* CoGeRuSi, slab cut parallel to the (100) plane, thickness ≈ 14 Å, indices referred to the ordered cell, Sn substituted for the outermost Ge: GGA-PBEsol work function 4.2 eV
* monoclinic CoGeNiSi in P2$_1$, #4, (100)-oriented surface, 13.5 Å thick layer: revPBE work function 4.3 eV
* fluorite-type H$_2$La, (110)-oriented surface, 9.9 Å thick layer: r2SCAN meta-GGA work function 1.6 eV
* rutile VO2 in P42/mnm, (100) surface, 6.8 Å film: GGA-PBEsol work function 5.7 eV [experimental value: VO2 (P21/c): work function 4.81 eV]
* orthorhombic GePt$_2$Si in Pmn2$_1$, #31, (100)-oriented surface, 3.6 Å thick layer: GGA-PBE work function 4.9 eV
* PbSnSb2 in R3m, (11-20) surface, 6.2 Å film: DFT-LDA work function 4.5 eV
* 2H-S$_2$Ta, freestanding sheet, 1-layer-thick film: r2SCAN meta-GGA work function 6.0 eV [experimental value: S2Ta (P63/mmc): work function 5.6 eV]
* tetragonal IrPd in P4/mmm, #123, (110)-oriented surface, 5.8 Å thick layer: GGA-PBE work function 5.2 eV
* orthorhombic AlSb in Cmcm, #63, (100)-oriented surface, 8.2 Å thick layer: DFT-LDA work function 4.8 eV [experimental value: AlSb (zincblende, F-43m): work function 4.86 eV]
* monoclinic Br$_2$PtSb$_2$Zr in Pm, #6, freestanding sheet, 2-layer-thick film: rVV10 (remark: doubtful: the cells may differ in a second way, such as a distortion that only some of them made, so their differences needn't come from the stated change) work function 4.9 eV
* Cr in Im-3m, (001) surface, 7.0 Å film: DFT-LDA (remark: doubtful) work function 4.0 eV [experimental value: Cr (Im-3m): work function 4.5 eV (in vacuum)]
* cubic FeMnPdSi in F$\bar{4}$3m, #216, (110)-oriented surface, 8.2 Å thick layer: GGA-PBEsol work function 4.8 eV
* rhombohedral AgAl$_3$ in R$\bar{3}$m, #166, (010)-oriented surface, 7.2 Å thick layer: r2SCAN meta-GGA work function 4.2 eV
* orthorhombic MoTe$_4$W in Pmn2$_1$, #31, freestanding sheet, 2-layer-thick film: PBE+D3(BJ) work function 4.4 eV
* NbS$_2$, neutral niobium vacancy in a sheet, simulation box of 36 atoms: WC work function 6.2 eV
* CaBe2Ge2 in P4/nmm, (100) surface, 3.9 Å film: WC work function 3.8 eV